[r²SCAN] K1 Te2 Tl1 [#140], Sn on the Tl site, 1-in-8 replacement: lattice parameter a = 8.728 Å, c lattice constant = 7.470 Å, mean dopant–neighbour distance over the 4 closest atoms = 2.810 Å, volumetric strain based on volume per atom = -0.671 %
[r²SCAN] ThSi2-type YSi₂ [#141]: lattice parameter a = 3.996 Å, c lattice constant = 14.40 Å [measured: a = 4.04, c = 13.42 Å (alpha-ThSi2 type)]
[r²SCAN] Hg1 Se4 Si1 Tl2 [#121]: lattice parameter a = 8.081 Å, c lattice constant = 6.791 Å [measured: a = 8.003, c = 6.688 Å (tetragonal)]
[r²SCAN] Hf1 Mg3 Ni8 [#8]: lattice parameter a = 8.282 Å, unit-cell parameter b = 4.781 Å, c lattice constant = 8.286 Å
[r²SCAN] beta-Mn-type Mo₃Al₂C, Zn on the Al site, 1-in-16 replacement: lattice parameter a = 6.852 Å, volumetric strain based on volume per atom = -0.032 %
[HSE] K2SiH6 [Fm-3m]: lattice parameter a = 7.810 Å [measured: a = 7.843 Å (powder X-ray diffraction)]
[r²SCAN] KHClI [Pm]: lattice parameter a = 4.876 Å, unit-cell parameter b = 4.657 Å, c lattice constant = 6.657 Å
[r²SCAN] Ag2 Au1 In1 [#139], Pb on the Ag site, 1-in-18 replacement: lattice parameter a = 4.118 Å, c lattice constant = 8.849 Å, mean dopant–neighbour distance over the 12 closest atoms = 3.088 Å, volumetric strain based on volume per atom = 2.329 %
[r²SCAN] Ba3Zn4Ga2 [C2/m], Ge substituting for Ga, 25% Ge (remark: doubtful: the k-mesh, or the interpolation on it, may be too coarse): lattice parameter a = 12.57 Å, unit-cell parameter b = 4.435 Å, c lattice constant = 9.232 Å, mean dopant–neighbour distance over the 3 closest atoms = 2.523 Å
[HSE] La2Zr2O7 [Fd-3m]: lattice parameter a = 10.78 Å [measured: a = 10.793 Å (298 K)]
[r²SCAN] Ga3 Ge2 Ir1 Mg3 [#157], Al on the Ge site, 1-in-6 replacement: lattice parameter a = 6.872 Å, c lattice constant = 3.869 Å, mean dopant–neighbour distance over the 9 closest atoms = 2.832 Å, volumetric strain based on volume per atom = 0.698 %
[r²SCAN] Ag3AsO4 [R3c]: lattice parameter a = 8.698 Å, c lattice constant = 10.62 Å, mass per unit volume = 6.620 g/cm3, mean NN distance = 1.919 Å [measured: Ag3AsO4 (phase not stated): density 6.657 g/cm³ (298 K, cubic)]
[r²SCAN] Ag2 Ga1 S4 Sc1 [#82], Pb on the Ga site, 1-in-5 replacement: lattice parameter a = 5.752 Å, c lattice constant = 11.31 Å, mean dopant–neighbour distance over the 4 closest atoms = 2.682 Å, volumetric strain based on volume per atom = 2.333 %
[r²SCAN] O1 Sc2 [#164]: lattice parameter a = 3.230 Å, c lattice constant = 5.206 Å, mass per unit volume = 3.739 g/cm3, mean NN distance = 2.246 Å, smallest interatomic separation = 2.246 Å
[r²SCAN] Ni3 W1 [#223], Pt on the Ni site, Pt doping level: 4.17%: lattice parameter a = 4.573 Å, mean dopant–neighbour distance over the 14 closest atoms = 2.700 Å, volumetric strain based on volume per atom = 1.596 %
[r²SCAN] Ba2 Ca1 Sr1 [#216], Zr on the Ca site, 1-in-8 replacement: lattice parameter a = 9.555 Å, mean dopant–neighbour distance over the 8 closest atoms = 3.858 Å, volumetric strain based on volume per atom = -2.758 %
[r²SCAN] Al1 Cu1 Pt1 Rh1 [#216], Mn on the Cu site, 1-in-8 replacement: lattice parameter a = 5.983 Å, mean dopant–neighbour distance over the 8 closest atoms = 2.600 Å, volumetric strain based on volume per atom = 0.678 %
[GGA-PBEsol] Ag4 As3 Ba2 Sb1 [#21], Sn on the As site (5-fold site), 1-in-9 replacement: lattice parameter a = 6.547 Å, unit-cell parameter b = 6.529 Å, c lattice constant = 11.07 Å, mean dopant–neighbour distance over the 5 closest atoms = 2.768 Å, volumetric strain based on volume per atom = 1.384 %
[r²SCAN] Ta3Al2C [P4132], Be substituting for Al, 12.5% Be: lattice parameter a = 7.035 Å, mean dopant–neighbour distance over the 12 closest atoms = 2.827 Å, volumetric strain based on volume per atom = -1.020 %
[r²SCAN] Nb1 Pd2 Pt5 [#139]: lattice parameter a = 3.969 Å, c lattice constant = 15.65 Å
[HSE] CdGaAsS [R3m]: lattice parameter a = 4.062 Å, c lattice constant = 20.22 Å, mass per unit volume = 4.984 g/cm3, mean NN distance = 2.424 Å, smallest interatomic separation = 2.335 Å
[r²SCAN] Co1 Si1 V1 [#166], Mn on the Co site (next to 2 Si and 6 V), Mn doping level: 25%: lattice parameter a = 3.720 Å, c lattice constant = 20.00 Å, mean dopant–neighbour distance over the 8 closest atoms = 2.378 Å, volumetric strain based on volume per atom = 0.080 %
[r²SCAN] Ge1 Hf1 Ti1 [#157], Mo on the Hf site, 1-in-9 replacement: lattice parameter a = 7.002 Å, c lattice constant = 3.681 Å, mean dopant–neighbour distance over the 11 closest atoms = 2.927 Å, volumetric strain based on volume per atom = -1.579 %
[r²SCAN] Co1 Si1 Ti1 [#189], In on the Ti site, 1-in-9 replacement: lattice parameter a = 6.003 Å, c lattice constant = 3.715 Å, mean dopant–neighbour distance over the 15 closest atoms = 2.841 Å, volumetric strain based on volume per atom = 1.448 %
[r²SCAN] Cu4 Si3 Sr2 Zn1 [#21], Ge on the Si site (4-fold site), 1-in-9 replacement: lattice parameter a = 5.949 Å, unit-cell parameter b = 5.957 Å, c lattice constant = 9.907 Å, mean dopant–neighbour distance over the 4 closest atoms = 2.517 Å, volumetric strain based on volume per atom = 0.521 %
[r²SCAN] In1 La8 Mg2 [#12]: lattice parameter a = 17.31 Å, unit-cell parameter b = 5.616 Å, c lattice constant = 9.073 Å, mass per unit volume = 5.602 g/cm3, mean NN distance = 3.376 Å, β (conventional cell) = 121.0 degrees
[r²SCAN] Ag1 Ni1 Sr3 [#12]: lattice parameter a = 18.35 Å, unit-cell parameter b = 4.153 Å, c lattice constant = 9.512 Å, mass per unit volume = 3.994 g/cm3, mean NN distance = 2.877 Å, β (conventional cell) = 99.95 degrees
[GGA-PBEsol] Fe1 Ga1 Ni6 [#123]: lattice parameter a = 3.514 Å, c lattice constant = 6.978 Å, mass per unit volume = 9.205 g/cm3, mean NN distance = 2.458 Å, average distance from Ga to its 12 nearest neighbors = 2.498 Å
[r²SCAN] Al3 Ru2 [#139], Pt on the Al site (next to 6 Al and 8 Ru), Pt doping level: 6.67%: lattice parameter a = 3.089 Å, c lattice constant = 14.29 Å, mean dopant–neighbour distance over the 14 closest atoms = 2.802 Å, volumetric strain based on volume per atom = 0.839 %
[r²SCAN] Ti4InBiN2 [P-6m2], P substituting for N, 1 in 8: lattice parameter a = 3.256 Å, c lattice constant = 13.49 Å, mean dopant–neighbour distance over the 6 closest atoms = 2.324 Å, volumetric strain based on volume per atom = 3.265 %
[rVV10] Ga1 In2 S1 Se2 [#156]: lattice parameter a = 3.967 Å, c lattice constant = 24.46 Å
[GGA-PBEsol] Ti1 V7 [#166]: lattice parameter a = 8.462 Å, c lattice constant = 10.32 Å